* alpha-Bi2Se3: vdW-DF2 average volume per atom 33.1 Å³/atom [observed: volume 28.38 Å³/atom (diffraction)]
* rock-salt CsF in Fm-3m: MS2 average volume per atom 27.3 Å³/atom [observed: volume 27.11 Å³/atom (diffraction)]
* pyrite-type PtAs2: BLYP average volume per atom 19.8 Å³/atom [observed: volume 17.70 Å³/atom (diffraction)]
* Cd4As2I3 in Pa-3: PBE+D3 average volume per atom 30.6 Å³/atom [observed: volume 30.46 Å³/atom (diffraction)]
* hauerite (MnS2) in Pa-3: LAK average volume per atom 19.5 Å³/atom [observed: volume 18.76 Å³/atom (diffraction)]
* PbFeO(BO3) in Pnma: BEEF-vdW average volume per atom 13.1 Å³/atom [observed: volume 12.39 Å³/atom (293 K, diffraction)]
* CaCl2-type CaBr2 in Pnnm: MS2 average volume per atom 33.1 Å³/atom [observed: volume 32.74 Å³/atom (diffraction)]
* alpha-Ta2C in P-3m1: RPBE average volume per atom 14.2 Å³/atom [observed: volume 13.77 Å³/atom (293 K, diffraction)]